1. AlCrF6 (P-31c, No. 163): HSE06 calculated largest gap near E_F 5.594 eV, calculated HOMO-LUMO gap 5.594 eV, highest spin moment of any atom 2.593 μB
2. Al5In2As7 (Cm, No. 8), Sn_Al (site 2 of 5), 1 in 15: vdW-DF-cx calculated largest gap near E_F 0.907 eV, calculated HOMO-LUMO gap 0.000 eV
3. Cu2ZnSnS4 (I-42m): HSEsol calculated largest gap near E_F 1.090 eV, calculated HOMO-LUMO gap 1.090 eV
4. CdZnSSe (Pmm2), neutral Zn vacancy (site 3 of 3), 24-atom cell: HSE06 calculated largest gap near E_F 1.980 eV, calculated HOMO-LUMO gap 0.000 eV [experiment: Cd0.5Zn0.5S0.5Se0.5 (wurtzite, P63mc): band gap = 2.45 eV (film, 300 K, optical transmission)]
5. K2MgC2O6 (R-3m), Na substituting for Mg, 1 in 4: optB86b-vdW (remark: doubtful: the moment doesn't fit the electron count, so bands are partly filled on this k-mesh) calculated largest gap near E_F 4.426 eV, calculated HOMO-LUMO gap 0.000 eV
6. Hf5S6Se4 (C2/m), Sb substituting for Se (site 1 of 2), 1 in 12: HSE06+D3(BJ) calculated largest gap near E_F 0.638 eV, calculated HOMO-LUMO gap 0.000 eV [experiment: undoped HfS1.2Se0.8 (alloy, CdI2-type layered hexagonal, P-3m1): band gap = 1.66 eV (300 K, optical absorption)]
7. AlIn3As4 (Cm, No. 8): HSE06 calculated largest gap near E_F 0.784 eV, calculated HOMO-LUMO gap 0.784 eV
8. W2Se3Te (P1, No. 1), As_Se (site 6 of 6), 1 in 12: HSE06+D3(BJ) calculated largest gap near E_F 0.997 eV, calculated HOMO-LUMO gap 0.000 eV
9. Al2Ga2NP3 (Pm, No. 6): LDA calculated largest gap near E_F 0.548 eV, calculated HOMO-LUMO gap 0.548 eV
10. pyrite-type SiN2, Sn_Si, 1 in 16: HSE06 calculated largest gap near E_F 6.335 eV, calculated HOMO-LUMO gap 6.335 eV
11. Zn6S5Se (C2, No. 5), Se_S^{×} (site 1 of 3), 36-atom cell: DD-r2SCANH calculated largest gap near E_F 3.547 eV, calculated HOMO-LUMO gap 3.547 eV
12. C3NH5Br, freestanding sheet: r2SCAN+D3(BJ)-ATM calculated largest gap near E_F 4.168 eV, calculated HOMO-LUMO gap 4.168 eV
13. LiNbO3-type zinc metatitanate: GW (G₀W₀@PBE) calculated largest gap near E_F 4.998 eV, calculated HOMO-LUMO gap 4.998 eV [experiment: ZnTiO3 (R-3): band gap = 3.1 eV]
14. Rb2LiLuCl6 (Fm-3m), neutral Lu vacancy, 40-atom cell: HSE06 calculated largest gap near E_F 3.252 eV, calculated HOMO-LUMO gap 0.238 eV, total spin moment m_s of the cell 1 μB, highest spin moment of any atom 0.261 μB
15. RaThN2 (P63/mmc), neutral N vacancy, 32-atom cell: HSE06 (remark: doubtful) calculated largest gap near E_F 0.248 eV, total spin moment m_s of the cell 0.500 μB, highest spin moment of any atom 0.031 μB
16. copper indium ditelluride (I-42d, No. 122), Ag_Cu, 1 in 8: HSEsol calculated largest gap near E_F 1.042 eV, calculated HOMO-LUMO gap 1.042 eV [experiment: undoped CuInTe2 (chalcopyrite, I-42d): band gap = 0.95 eV (298 K)]
17. Zn4Mg4S5Te3 (P3m1, No. 156), Vac_Te^{×} (site 1 of 3), 64-atom cell: HSE06 calculated largest gap near E_F 1.001 eV, calculated HOMO-LUMO gap 1.001 eV
18. ilmenite-type nickel titanium oxide, Sn_Ni, 12.5% Sn: PBEsol (remark: not the ground state) calculated largest gap near E_F 0.683 eV, calculated HOMO-LUMO gap 0.000 eV
19. SrRu2O6 (P-31m), Pt substituting for Ru, 1 in 6: revM11 calculated largest gap near E_F 5.283 eV, calculated HOMO-LUMO gap 5.283 eV [experiment: undoped SrRu2O6 (P-31m): band gap = 0.4 eV (single crystal, 10 K, Ru L3 RIXS)]
20. tin(IV) sulfide (Fd-3m, No. 227): HSE12s calculated largest gap near E_F 2.192 eV, calculated HOMO-LUMO gap 2.192 eV [experiment: SnS2 (2H polytype, hexagonal layered, P-3m1): band gap = 2.48 eV (single crystal, 0 K, FTIR optical absorption)]
21. Ga8Te3Se4S (P1, No. 1), Br_Te (site 1 of 3), 1 in 6: HSE06+D3(BJ) calculated largest gap near E_F 0.748 eV, calculated HOMO-LUMO gap 0.000 eV
22. HgCd2S3 (Cm, No. 8), Se_S (site 2 of 6), 1 in 18: HSE06 calculated largest gap near E_F 1.501 eV, calculated HOMO-LUMO gap 1.501 eV
23. TaY3O7 (Cmcm, No. 63), La_Y (8-fold site), 1 in 12: DD-RSH-CAM calculated largest gap near E_F 6.577 eV, calculated HOMO-LUMO gap 6.577 eV
24. AlGa2In3As6 (P1, No. 1), P_As (site 1 of 3), 1 in 18: HSE06 calculated largest gap near E_F 0.955 eV, calculated HOMO-LUMO gap 0.955 eV